Calculated properties

[DFT-r2SCAN] Cu₃Mg₂As (R-3m): volume = 14.8 Å³ per atom
[r²SCAN+rVV10+SOC] BiLaNa₂TeS₃ (Pm), +1% uniaxial strain along [001]: volume = 26.6 Å³ per atom
[DFT-HSE06] CaLaPdAg (F-43m): volume = 25.2 Å³ per atom
[BEEF-vdW] CsRb5Au2Br4 (C2/m), -1% biaxial strain in the (001) plane: volume = 46.5 Å³ per atom
[WC] rock-salt NaBr (Fm-3m): volume = 26.3 Å³ per atom [measured: volume = 26.65 Å³/atom (305 K, diffraction)]
[DFT-r2SCAN] Ag₄K₃RbSe₄ (I4mm): volume = 26.7 Å³ per atom
[PET-OMat-S (machine-learned potential)] SnCuAg (Cc): volume = 18.2 Å³ per atom
[DFT-PBEsol] Ta₂SrS₅O (Cm), -1% uniaxial strain along [001]: volume = 21.4 Å³ per atom